When monoclinic La8Co3Ir2 (space group No. 12) is calculated with r²SCAN, the average QTAIM charge of La is 1.06 e, the average QTAIM charge of Co is -1.48 e and the average QTAIM charge of Ir is -2.01 e.
When Fe3Co (space group P21/m) is calculated with r²SCAN, the Co atomic magnetic moment μ(Co) is 2.03 μ_B.
When trigonal SrMg2CoH8 (space group No. 164) is calculated with r²SCAN, the heat of formation is -0.4 eV atom⁻¹.
When cubic Rb2LiYbF6 (space group No. 225) is calculated with r²SCAN, the average QTAIM charge of Rb is 0.90 e, the average QTAIM charge of Li is 0.93 e, the average QTAIM charge of Yb is 2.28 e and the average QTAIM charge of F is -0.83 e.
When trigonal CsSrAcBr6 (space group No. 163) is calculated with r2SCAN+rVV10, the occupation n_5p per Cs atom is 6.0, the occupied Cs 5p band centre relative to the VBM is -6.04 eV, the occupation n_6d per Ac atom is 1.6, the occupation n_5f per Ac atom is 0.4, the occupied Ac 5f band centre relative to the VBM is -0.48 eV and the occupation n_4p per Br atom is 5.6.
We ran r²SCAN on hexagonal Ba2InAlO5 (space group No. 194) and found that its average QTAIM charge of Ba is 1.57 e, its average QTAIM charge of In is 1.97 e, its average QTAIM charge of Al is 2.55 e and its average QTAIM charge of O is -1.53 e.
We ran r²SCAN on tetragonal EuGa2Al2 (space group No. 139) and found that its net magnetic moment μ is 1.4 μB/atom. Experiment gives EuGa2Al2 (I4/mmm) a saturation moment per atom of 1.4 μB (tetragonal ordered BaAl4-type, Al on 4d and Ga on 4e, single crystal, 1.8 K, magnetisation isotherms up to 7 T).
When trigonal Ba4Cr2US9 (space group No. 150) is calculated with r2SCAN+rVV10, the closest Cr–S contact distance is 2.37 angstrom, the closest U–S contact distance is 2.67 angstrom and the closest Ba–S contact distance is 3.09 angstrom.